Simulation summary

## GeSb2SeTe3, ultrathin sheet, under an in-plane biaxial strain of -1.5%
r2SCAN meta-GGA results
calculated E_g (direct): 0.692 eV

## AlB2P2As in Imm2, #44, uniaxial ε_[010] = -3%, ε_⊥ = 0
HSE06@PBE results
calculated E_g (direct): 1.160 eV

## Mg5CdO6 in C2/m, #12
DFT (PBEsol) results
calculated E_g (direct): 2.865 eV

## GeCSi2O8 in P3, #143, under an applied pressure of 5 GPa
r2SCAN meta-GGA results
calculated E_g (direct): 5.004 eV

## cubic rubidium hexaiodoplatinate, +1.5% isotropic strain within the (001) plane
r2SCAN meta-GGA results
calculated E_g (direct): 0.626 eV
experiment: unstrained Rb2PtI6 (Fm-3m): optical gap 1.33 eV (powder)

## CaAl2ZrO6 in P4/mmm, #123
DFT-LDA results
calculated E_g (direct): 2.417 eV

## Cs4HfGeCl12 in R-3m, #166
DFT (PBEsol) results
calculated E_g (direct): 2.559 eV

## Cs2PbSnCl6 in P4/m, -1% uniaxial strain along [110]
r2SCAN meta-GGA results
calculated E_g (direct): 1.654 eV

## Sr2AlTaO6 in P4/mmm, +1% biaxial strain in the (001) plane
DFT (PBE) results
calculated E_g (direct): 1.678 eV

## CdSc2Se4, ultrathin sheet, lattice fixed to that of MgSc2Se4
DFT (PBEsol) results
calculated E_g (direct): 1.292 eV

## HfSnTe2Se2 in C2, +1.5% uniaxial strain along [100]
GLLB-SC results
calculated E_g (direct): 1.164 eV

## SnGeSi2O8 in P1, +0.8% uniaxial strain along [001]
HSE06@PBE results
calculated E_g (direct): 4.785 eV